Computed values

At the LDA level, Pt3S2Se4 in #8 (+1% uniaxial strain parallel to [001]) shows a volume of 18.4 Å³ per atom.
According to revPBE, cubic perovskite CaHfO3 in Pm-3m has a volume of 14.0 Å³ per atom.
At the PET-MAD-S 1.6+D3(BJ) (machine-learned potential) level, TiSi2O6 in #21 (-2.4% (100) biaxial strain) shows a volume of 15.1 Å³ per atom.
According to GFN1-xTB (tight binding), In2Ga3AlN6 in #156 (-0.8% (11-20) biaxial strain) has a volume of 14.1 Å³ per atom.
At the MACE-MPA-0 (machine-learned potential) level, VN in P63mc (remark: doubtful: it relaxed to a cell whose proportions differ from the given one's by over 8%) shows a volume of 10.5 Å³ per atom. Measurements on VN (Fm-3m) find a volume of 8.82 Å³/atom (293 K, diffraction).
At the r2SCAN level, SnSi4CGe4 in #8 (-0.8% (001) biaxial strain) shows a volume of 19.6 Å³ per atom.
At the PBEsol level, HfZrO4 in Cmmm (-1.6% uniaxial strain along [001]) shows a volume of 12.5 Å³ per atom.
According to MACE-MPA-0 (machine-learned potential), CrNbSe4 in #65 has a volume of 22.5 Å³ per atom.
At the rigid-ion Morse (force field) level, ordered Mg0.5Zn0.5O in #156 (-1.6% uniaxial strain parallel to [0001]) shows a volume of 11.8 Å³ per atom.
According to LDA, CaSi2 in I41/amd has a volume of 19.4 Å³ per atom. Experiment gives CaSi2 (P-3m1) a volume of 22.25 Å³/atom (diffraction).
At the PBEsol level, HfSiO4 in #186 shows a volume of 23.1 Å³ per atom. As measured, HfSiO4 (I41/amd) has a volume of 10.73 Å³/atom (diffraction).
According to PBEsol, ZB GaAs has a volume of 22.7 Å³ per atom. Experiment gives it a volume of 22.59 Å³/atom (diffraction).
At the PBE+D3 level, Zn4Bi2S in P4/mmm shows a volume of 24.6 Å³ per atom.
According to MACE-MPA-0 (machine-learned potential), GaP in #166 (+1.2% (0001) biaxial strain) has a volume of 21.0 Å³ per atom. Experimentally, unstrained GaP (F-43m) has a volume of 20.24 Å³/atom (diffraction).
At the PBE level, MoSiC2 in #115 (+3% (001) biaxial strain) shows a volume of 12.2 Å³ per atom.
According to PET-OMat-S (machine-learned potential), MgAl2O4 spinel in #227 has a volume of 9.7 Å³ per atom. In experiments on it, the volume is 9.87 Å³/atom (diffraction).